Simulation summary

[HISS] Hf3MnPd12 in P4/mmm, +1.5% shear strain between [001] and [110] (remark: doubtful: the result may have an error that comes from the set-up or the analysis): largest spin moment on one atom = 4.619 μB
[HSE06] monoclinic Cr2AlNaO8 in C2/m, #12: formation energy = -1.88 eV per atom
[rVV10] monoclinic C10H6Tl2F4N4 in C2/m, #12, at a pressure of 3 GPa (remark: without LO-TO splitting): highest zone-center phonon frequency = 3213 cm⁻¹
[PBEsol] Ni2CuAl in P4/mmm: formation energy = -0.42 eV per atom [observed: Ni2CuAl (alloy, Pm-3m): formation enthalpy -155.6 kJ/mol (high-temperature direct reaction calorimetry)]
[rev-vdW-DF2] monoclinic TlHCl2 in P21/m, #11: lowest optical phonon at the zone centre (negative if imaginary) = 20.79 cm⁻¹
[PBEsol] tetragonal CrBaLi2O4 in I-42m, #121, spin spiral with a rotation angle of 90°: mean distance to the nearest neighbour = 1.955 Å
[r²SCAN+D3(BJ)] Mg2Al2Se5 in P-3m1, at 3 GPa: calculated smallest direct gap = 2.143 eV
[mBEEF] tetragonal Zn2GeVAs4 in I-42m, #121, lattice fixed to that of Zn2GeSiAs4: calculated band gap = 0.00 eV